{"compound": "Ba2 O16 Zr7", "space_group": "R-3, No. 148", "method": "r2SCAN+rVV10", "volume [Å³ per atom]": 13.1}
{"compound": "Sr1 Zn5", "space_group": "Pnma, No. 62", "method": "r2SCAN", "volume [Å³ per atom]": 18.7, "experiment": "volume 19.59 Å³/atom (diffraction)"}
{"compound": "In1 Ni2 Tb2", "space_group": "Cmmm, No. 65", "method": "r2SCAN", "volume [Å³ per atom]": 20.3}
{"compound": "Li7 Mg2", "space_group": "P-31m, No. 162", "method": "r2SCAN", "volume [Å³ per atom]": 20.9}
{"compound": "Ti4AlC2", "space_group": "Cmcm", "method": "r2SCAN", "volume [Å³ per atom]": 13.2}
{"compound": "Sr2Ge", "space_group": "Fm-3m", "method": "r2SCAN", "volume [Å³ per atom]": 37.2, "experiment": "Sr2Ge (Pnma): volume 33.67 Å³/atom (diffraction)"}
{"compound": "Cl4 Ga1 Li1", "space_group": "P2_1/c, No. 14", "method": "r2SCAN", "volume [Å³ per atom]": 24.7}
{"compound": "Ge1 In2 Li2 S6", "space_group": "Cc, No. 9", "method": "r2SCAN+rVV10", "volume [Å³ per atom]": 22.4, "experiment": "volume 22.29 Å³/atom (296 K, diffraction)"}
{"compound": "Cu2SiS3", "space_group": "Cmc21", "method": "HSE06", "volume [Å³ per atom]": 17.9}
{"compound": "Ir3Sn7", "space_group": "Im-3m", "method": "PBEsol", "volume [Å³ per atom]": 20.6, "experiment": "volume 20.45 Å³/atom (diffraction)"}
{"compound": "O6 Pb1 Ti2", "space_group": "Pbcn, No. 60", "method": "HSEsol", "volume [Å³ per atom]": 10.9}
{"compound": "erbium gallium garnet (Er3Ga5O12)", "method": "HSE06+D3", "volume [Å³ per atom]": 11.1, "experiment": "volume 11.50 Å³/atom (diffraction)"}